Te in P3121; DFT (LDA); bulk modulus B 40 GPa; vs measured: bulk modulus = 23 GPa (298 K)
SeO2 in Pmc21, -1% biaxial strain in the (001) plane; PBE+D3(BJ); lattice constant a 5.102 angstrom; cell parameter along the b axis 4.505 angstrom; unit-cell parameter c 7.626 angstrom; D_calc 4.205 g/cm3; average nearest-neighbour interatomic distance 1.705 angstrom; minimum first-shell distance around Se 1.642 angstrom; vs measured: unstrained SeO2 (downeyite, P42/mbc): density = 4.161 g/cm³ (X-ray)
NaSn3 in Pm-3m; DFT-PBEsol; formation energy from the elements -0.15 eV per atom
Li2CdSiO4 in C2221, [001] axis strained uniaxially by +1%; HSE06@PBE; theoretical Eg^dir 4.455 eV
ordered Cd0.5Zn0.5S0.2Se0.8 in Cm; DFT-PBE; formation energy from the elements -0.65 eV per atom
La2Ag4MgIn in P4/mmm; PET-MAD-S 1.6 (machine-learned potential); bulk modulus B 61 GPa
CoAgCu2Al6 in P3m1; SevenNet-l3i5 (machine-learned potential) (remark: without LO-TO splitting); maximum zone-center phonon frequency (no LO-TO splitting) 345 cm-1
In2Te3, freestanding sheet; DFT-PBEsol; DOS within ~0.2 eV of EF 0.394 states/eV per atom; mean 2D Young's modulus 48.61 N/m
ordered GaSb0.25As0.75 in P-43m; DFT-PBEsol; atomic volume 24.1 A^3/atom
YAlO3 in P3m1; DFT-PBE; atomic volume 12.6 A^3/atom; vs measured: YAlO3 (P63/mmc): volume = 12.34 Å³/atom (diffraction)
FePt2Ni in Pmmm, [001] axis strained uniaxially by +2.4%; DFT-PBEsol; longest Fe–neighbour distance in the first coordination sphere 2.757 angstrom; strain averaged over the two transverse directions -0.752 %
ordered Ga0.5Al0.5As in P3m1, (0001) in-plane biaxial strain of -2.4%, no out-of-plane cell relaxation; DFT-PBE; strain energy 14.96 meV per atom; average of the two in-plane principal stresses (tension taken as positive) -4.391 GPa
LuTaO4 in P2/c; DFT-PBEsol (remark: doubtful: it includes the strain energy of another functional's geometry); formation energy from the elements -3.35 eV per atom
ordered Hf0.5Zr0.5O2 in P21/m, (001) biaxial strain, ε = +1%; DFT-PBEsol; longest Hf–neighbour distance in the first coordination sphere 2.065 angstrom; perpendicular strain ε⊥ along the (001) normal -0.775 %
SnSb2S2Te2, freestanding sheet, biaxially strained in plane by +2%; rSCAN; theoretical energy gap 0.39 eV
TaSe2, freestanding sheet, uniaxial ε = -0.75% along the shortest lattice translation; DFT-PBE; lowest zone-center optical phonon frequency (negative if imaginary) 130.6 cm-1